First-principles data

TiHf2Se6 in #162
functional: PET-OMAD-S (machine-learned potential)
remark: doubtful: it includes the strain energy of another functional's geometry
formation energy: -1.2 eV per atom

Ir3AlY2 in #166
functional: r2SCAN
formation energy: -1.0 eV per atom

eulytine (Bi4Si3O12)
functional: LDA
remark: doubtful: it includes the strain energy of another functional's geometry
formation energy: -2.3 eV per atom

Ga2Ca2Sr in #139
functional: PBEsol
formation energy: -0.3 eV per atom

AlMoVNb in #40
functional: LDA
remark: doubtful: it includes the strain energy of another functional's geometry
formation energy: -0.1 eV per atom

Mg2HgZn2Se5 in R3m
functional: PET-OMat-S (machine-learned potential)
formation energy: -0.8 eV per atom

Th2NSbO in #119
functional: SCAN+rVV10
remark: doubtful: it includes the strain energy of another functional's geometry
formation energy: -2.5 eV per atom

MnP-type SnPd
functional: rev-vdW-DF2
remark: doubtful: it includes the strain energy of another functional's geometry
formation energy: -0.5 eV per atom

TiPt2Ni2Si3 in #3
functional: PBEsol
formation energy: -0.6 eV per atom

ordered HfCuSn0.5Si0.5As0.75P0.25 in #42
functional: PBEsol
formation energy: -0.5 eV per atom

RuPSe in #14
functional: r2SCAN
formation energy: -0.5 eV per atom

ordered RuGe0.5Si0.5 in #4
functional: LDA
remark: doubtful: it includes the strain energy of another functional's geometry
formation energy: -0.5 eV per atom

ordered Hf0.25Zr0.75O2 in #6
functional: LDA
remark: doubtful: it includes the strain energy of another functional's geometry
formation energy: -3.9 eV per atom

Pd3Fe in #139
functional: HSE06
remark: doubtful: it includes the strain energy of another functional's geometry
formation energy: -0.3 eV per atom
experiment: Pd3Fe (Pm-3m): formation enthalpy = -63.99 kJ/mol (high-temperature direct synthesis calorimetry)

Pt3BaAs in #63
functional: r2SCAN-L
remark: doubtful: it includes the strain energy of another functional's geometry
formation energy: -0.7 eV per atom

SrBa2O3 in #70
functional: vdW-DF-cx
remark: doubtful: it includes the strain energy of another functional's geometry
formation energy: -3.0 eV per atom